{"formula": "BaS2O6", "sg": "R3", "xc": "HSE06+D3(BJ)", "V/N [Å3/atom]": 19.4}
{"formula": "epsilon-Mn4N", "case": "at 12 gigapascals", "xc": "r2SCAN meta-GGA", "V/N [Å3/atom]": 11.4, "lab value": "Mn4N (Pm-3m) at ambient pressure: volume 11.57 Å³/atom (diffraction)"}
{"formula": "Cs3AuI2", "sg": "I4/mmm", "xc": "PET-MAD-S 1.6 (machine-learned potential)", "VRH shear modulus G [GPa]": 4.96, "isotropic Young's modulus in the Voigt–Reuss–Hill (VRH) scheme [GPa]": 12.65, "C11 [GPa]": 15.94, "C12 [GPa]": 10.13, "C13 [GPa]": 1.71, "C33 [GPa]": 24.77}
{"formula": "Hf2ZrMoC4", "sg": "Pmmm", "xc": "r2SCAN meta-GGA", "ΔHf [eV/atom]": -0.81}
{"formula": "Ga3InP3Sb", "sg": "Pm", "xc": "r2SCAN meta-GGA", "remark": "doubtful: the gap is so narrow that the bands may be inverted", "mh* (harmonic average over directions) [mₑ]": 0.133}
{"formula": "BeCdGe2Bi4", "sg": "I-4", "xc": "r2SCAN meta-GGA", "V/N [Å3/atom]": 31.4}
{"formula": "Ba4TeO3", "sg": "Pm-3m", "xc": "DFT (PBEsol)", "me* [mₑ]": 0.42}
{"formula": "Cu2ScLuO2Se2", "sg": "P4mm", "xc": "B1WC", "calculated smallest direct gap [eV]": 2.227}
{"formula": "kotulskite (PdTe)", "sg": "P63/mmc", "case": "-1.2% [1-100] uniaxial strain", "xc": "PET-OMat-S (machine-learned potential)", "V/N [Å3/atom]": 22.0, "lab value": "unstrained PdTe (P63/mmc): volume 21.17 Å³/atom (diffraction)"}
{"formula": "CrCo2Al", "sg": "Fm-3m", "case": "+2% biaxial strain in the (001) plane, other dimensions held", "xc": "PBEsol+SOC", "total magnetic moment per atom [μB per atom]": 0.75, "lab value": "unstrained CrCo2Al (Fm-3m): saturation moment per atom 0.325 μB (approximate value, sample possibly site-disordered)"}
{"formula": "AlGa2NAs2", "sg": "I-4m2", "case": "at 2.5 gigapascals", "xc": "HSE06 hybrid DFT", "calculated E_gap [eV]": 0.77}
{"formula": "HgSnBiAs", "sg": "I212121", "xc": "DFT (PBEsol)", "ΔHf [eV/atom]": 0.09}